Computed values

MS2 predicts that Ba3 Bi2 O9 Te1 (P-3c1) has a volume of 16.4 Å³/atom. In the lab, Ba3 Bi2 O9 Te1 (P-3c1) shows a volume of 16.41 Å³/atom (diffraction).

optB86b-vdW gives B4 Re1 (P63/mmc) a formation energy of -0.18 eV/atom.